1. delafossite CuInO2 (space group R-3m), -1.5% uniaxial strain along [1-100]: SevenNet-l3i5+D3(BJ) (machine-learned potential) (remark: without LO-TO splitting) highest Γ-point phonon frequency 638 cm^-1; vs experimental value: unstrained CuInO2 (3-layer polytype, R-3m): highest zone-centre phonon = 678 cm⁻¹ (powder, Raman)
2. Li3GaN2 (space group Ia-3, no. 206), (110)-plane biaxial strain: -3%: PBEsol (remark: without LO-TO splitting) highest Γ-point phonon frequency 787 cm^-1
3. Ba2ZrSnS6 (space group Pmn21, no. 31): SevenNet-l3i5 (machine-learned potential) (remark: without LO-TO splitting) highest Γ-point phonon frequency 344 cm^-1
4. Y2ZnN (space group Cmcm, no. 63): PET-OMat-S (machine-learned potential) (remark: without LO-TO splitting) highest Γ-point phonon frequency 394 cm^-1
5. HfSiSe (space group P4/nmm, no. 129), (100)-plane biaxial strain: -1%: PET-OMat-S (machine-learned potential) (remark: without LO-TO splitting) highest Γ-point phonon frequency 328 cm^-1
6. Ag4CuAuBi2Te8 (space group I-4m2, no. 119): PET-OMat-S (machine-learned potential) (remark: without LO-TO splitting) highest Γ-point phonon frequency 144 cm^-1
7. La2FeIr4Ge3 (space group P-4m2): r²SCAN (remark: not the ground state; without LO-TO splitting) highest Γ-point phonon frequency 264 cm^-1
8. ordered In0.5Al0.5S (space group R-3m, no. 166): optB88-vdW (remark: without LO-TO splitting) highest Γ-point phonon frequency 378 cm^-1
9. Ni5Pd (space group P4/mmm, no. 123): EAM (force field) (remark: without LO-TO splitting) highest Γ-point phonon frequency 302 cm^-1
10. AuCdAlTe3 (space group Cm, no. 8): PET-MAD-S 1.6 (machine-learned potential) (remark: without LO-TO splitting) highest Γ-point phonon frequency 323 cm^-1
11. Zn2InBi2 (space group I4/mmm, no. 139): PET-OMAD-S (machine-learned potential) (remark: without LO-TO splitting) highest Γ-point phonon frequency 145 cm^-1
12. Sc4Co2NiZn (space group R-3m, no. 166): MACE-MPA-0 (machine-learned potential) (remark: without LO-TO splitting) highest Γ-point phonon frequency 216 cm^-1